DFT results

DFT (LDA) predicts that the (101) surface of RbFe2As2 in I4/mmm (10.7 Å film) has an electronic density of states near the Fermi level (within about 0.2 eV) of 0.903 states/eV per atom and a maximum spin magnetic moment on a single atom of 1.990 μB. PBE+D3(BJ) predicts that CuO in P42/mmc, tetragonal has an electronic density of states near the Fermi level (within about 0.2 eV) of 0.553 states/eV per atom and an average Fermi velocity of 2.995 10⁵ m/s. PET-OMat-S (machine-learned potential) gives Co2Cu in P2/m a bulk modulus B_0 of 177 GPa. optB88-vdW gives the (001) surface of Ru2Rh in Cmcm (10.7 Å film) an electronic density of states near the Fermi level (within about 0.2 eV) of 1.315 states/eV per atom. rSCAN predicts that V2FeCoPd6Ni6 in I-42m, tetragonal (remark: doubtful: it includes the strain energy of another functional's geometry) has a heat of formation of -0.09 eV atom⁻¹. PBE+D3(BJ) predicts that a Sb-on-Se substitution (SbSe) (site 3 of 4) in Ga2TeSe in P3m1, trigonal (substitution level 1/12) has an a of 3.954 angstrom, a cell length c of 32.24 angstrom, an average bond length at the dopant site (3 nearest neighbors) of 2.625 angstrom and a change in average atomic volume of 0.061 %. LAK gives AlIn3N4 in Pm-3m, cubic (remark: doubtful: it includes the strain energy of another functional's geometry) an enthalpy of mixing ΔH_mix from the Fm-3m end members AlN and InN of 224.1 meV per atom. DFT (LDA) gives CoNiAl2 in P4/mmm, tetragonal an electronic density of states near the Fermi level (within about 0.2 eV) of 0.679 states/eV per atom, an average Fermi velocity of 3.320 10⁵ m/s and a maximum spin magnetic moment on a single atom of 0.000 μB. HSE06@PBE predicts that corundum-type In2O3 in R-3c has a calculated energy gap of 2.72 eV. In experiments on In2O3 (R-3c), the optical gap is 3.7 eV (corundum (α)). DFT-PBE predicts that Ge3CSi4O16 in C2 has an enthalpy of mixing ΔH_mix from the C2221 end members GeSiO4 and CSiO4 of 5.193 meV per atom. DFT-PBE gives a neutral As vacancy (VAs) (next to 3 Ga and 1 In) in In2GaAs3 in P3m1, trigonal (24-atom simulation cell) a calculated HOMO-LUMO gap of 0.000 eV. DFT-PBEsol predicts that a (110)-oriented surface of B2 FeRh in Pm-3m, cubic (d_slab = 12.6 Å) has a spin polarization near the Fermi level of -63.61 % and a maximum spin magnetic moment on a single atom of 3.198 μB. DFT (LDA) gives a (100)-oriented surface of trirutile-type MgTa2O6 (d_slab = 4.7 Å) a conduction band minimum below the vacuum level of 5.07 eV. DFT-PBEsol predicts that a (100)-oriented surface of InAl2As2Sb in Imm2, orthorhombic (d_slab = 8.4 Å) has a conduction band minimum below the vacuum level of 4.10 eV. SevenNet-l3i5 (machine-learned potential) gives AlIn2GaO6 in R3, rhombohedral a heat of formation of -1.95 eV atom⁻¹. DFT-PBEsol gives the (010) surface of WMo in Cmmm (6.7 Å film) an average nearest-neighbor distance of 2.661 angstrom, a film thickness t from the outermost nuclear positions of 4.297 angstrom and a min. internuclear distance of 2.660 angstrom. HSE06@PBE predicts that Si2GeN4 in I-42d, tetragonal has a calculated energy gap of 4.60 eV. DFT-PBEsol predicts that a thin film exposing the (10-11) face of Te (~15 Å thick, outermost Te replaced by S) has an average nearest-neighbor distance of 2.710 angstrom, a vertical distance between the top and bottom atoms of 14.89 angstrom and a distance from a substituted site to the nearest host atom in the film of 2.250 angstrom. DFT-PBE predicts that a (110)-oriented surface of diamond-cubic Ge (H-passivated thin film, t = 8.0 Å) has a calculated energy gap of 0.86 eV. HSE06+D3(BJ)-ATM gives Mg2Zn3Te5 in R3m a calculated energy gap of 2.43 eV. DFT (LDA) gives a (001)-oriented surface of B20 NiSi in P213, cubic (d_slab = 9.0 Å) an electronic density of states near the Fermi level (within about 0.2 eV) of 0.306 states/eV per atom. DFT-PBE predicts that a neutral Al vacancy (VAl) (next to 1 As and 3 P) in Al2PAs in R3m, rhombohedral (52-atom simulation cell) has an average outward movement of the atoms coordinating the defect site of -0.125 angstrom and a maximum displacement of a host atom from its unrelaxed position of 0.414 angstrom. DFT-HSE06 predicts that a 2D sheet of γ-InSe in R3m, rhombohedral (thickness of 2 layers) has a calculated energy gap of 1.75 eV. When InSe (layered, R3m) is measured, the band gap is 1.25 eV (few layers, 300 K, photocurrent spectroscopy). RPBE gives a (11-20)-oriented surface of BeGeAs2 in R3m, rhombohedral (d_slab = 5.8 Å) (remark: doubtful: it includes the strain energy of another functional's geometry) a specific surface energy of 0.60 J m⁻².